DFT results

* triclinic C₁₆H₁₁N₃ (No. 2), under 1 GPa pressure: HSE06+D3 average volume per atom 9.1 Å^3/atom; vs measured: C16H11N3 (P-1) at ambient pressure: volume = 9.89 Å³/atom (293 K, diffraction)
* orthorhombic barium indate, +2% uniaxial strain parallel to [010]: r²SCAN average volume per atom 17.2 Å^3/atom; vs measured: unstrained Ba2In2O5 (Ima2): volume = 16.97 Å³/atom (diffraction)
* Mg2Cd2S3Se (R3m): r²SCAN average volume per atom 24.8 Å^3/atom
* rhombohedral selenium (No. 148): vdW-DF3-opt2 average volume per atom 26.0 Å^3/atom; vs measured: volume = 27.51 Å³/atom (diffraction)
* tetragonal bismuth oxyiodide (No. 129): rVV10 average volume per atom 25.4 Å^3/atom; vs measured: volume = 24.16 Å³/atom (diffraction)
* monoclinic C₂H₄N₂S₂ (No. 14): HSE06+D3 average volume per atom 12.5 Å^3/atom
* tetragonal Br4 Mo1 O1 (No. 79): optPBE-vdW average volume per atom 27.5 Å^3/atom
* rock-salt BaS (Fm-3m), +2.4% biaxial strain in the (111) plane: MACE-MPA-0 (machine-learned potential) average volume per atom 34.7 Å^3/atom; vs measured: unstrained BaS (Fm-3m): volume = 32.58 Å³/atom (diffraction)
* In4NP2As (P3m1): r²SCAN average volume per atom 23.7 Å^3/atom
* orthorhombic Al12 Fe1 Ru3 (No. 38), biaxial ε_∥ = -2.25%, (001) plane: SevenNet-0 (machine-learned potential) average volume per atom 16.2 Å^3/atom
* trigonal Al3 O2 S1 Y9 (No. 164): vdW-DF3-opt1 average volume per atom 22.3 Å^3/atom
* Ba2Pd3O5 (Cmmm): MACE-MPA-0 (machine-learned potential) average volume per atom 16.8 Å^3/atom